formula  space group  system  method  remark  result  expt.
NiCuSb2  P-3m1, No. 164  -  PET-OMat-S (machine-learned potential)  -  formation energy -0.15 eV atom⁻¹  -
MgZn4Te5(11-20) slab  R3m, No. 160  t_film = 6.5 Å  DFT (PBEsol)  -  E_surf 0.35 J/m^2  -
MnP-type NiSi(100) slab  Pnma, No. 62  t_film = 7.8 Å  SevenNet-0 (machine-learned potential)  -  E_surf 1.70 J/m^2  -
CoNbO4  C2/m, No. 12  -  DFT (PBEsol)  -  mean atomic volume 11.6 A^3/atom  volume = 11.76 Å³/atom (diffraction)
Rb2S3  Cmc21, No. 36  -  PBE+D3(BJ)  doubtful: it includes the strain energy of another functional's geometry  formation energy -1.08 eV atom⁻¹  -
1T-HfS2  P-3m1  As substituting for S, under -1% of biaxial strain in the (0001) plane, 1 in 18  DFT-LDA  -  calculated energy gap between occupied and unoccupied states 0.000 eV  -
KAlTe2  I4/mcm, No. 140  -  PBE+D3(BJ)  -  formation energy -0.81 eV atom⁻¹  -
SrPtAs  P63/mmc, No. 194  -  PET-OMAD-S (machine-learned potential)  -  formation energy -0.98 eV atom⁻¹  -
zinc-blende CuBr  -  -  DFT-LDA  -  VRH shear modulus G 10.32 GPa; VRH-averaged elastic modulus E 29.31 GPa; stiffness matrix element C11 68.39 GPa; stiffness matrix element C12 57.50 GPa; stiffness matrix element C44 15.81 GPa; νH 0.420  C11 = 43.5 GPa, C12 = 34.9 GPa, C44 = 14.7 GPa
nickeline (NiAs)  -  -  revPBE+SOC  -  calculated band gap 0.00 eV  band gap = 0 eV (niccolite, metallic, no gap)
YSc2AlN4  C2/m, No. 12  -  PET-OMAD-S (machine-learned potential)  -  softest optical mode frequency at q = 0 (negative if unstable) -43.97 cm^-1  -
CdMgSSe  P3m1, No. 156  -  DFT (PBEsol)  -  lattice constant a 4.173 Å; unit-cell edge length c 6.737 Å; ρ_calc 4.050 g cm⁻³; nearest-neighbor distance averaged over all atoms 2.497 Å; minimum atomic pair distance r_min 2.446 Å  -
greenockite (CdS)  -  -  PBE0@PBE  -  calculated Eg^dir 2.868 eV  band gap = 2.42 eV
NaMg4Sc  F-43m, No. 216  Ta at the Sc position, 1-in-4 replacement  DFT (PBE)  doubtful: it includes the strain energy of another functional's geometry  ΔE_sub 2.94 eV  -
GeSi2N4  Cc, No. 9  -  PW91  -  calculated largest spacing between adjacent energy levels near the Fermi level 3.431 eV; calculated energy gap between occupied and unoccupied states 3.431 eV  -
Ti3MoN2(100) slab  Imm2, No. 44  t_film = 6.3 Å  DFT (PBE)  -  work function Φ 3.62 eV  -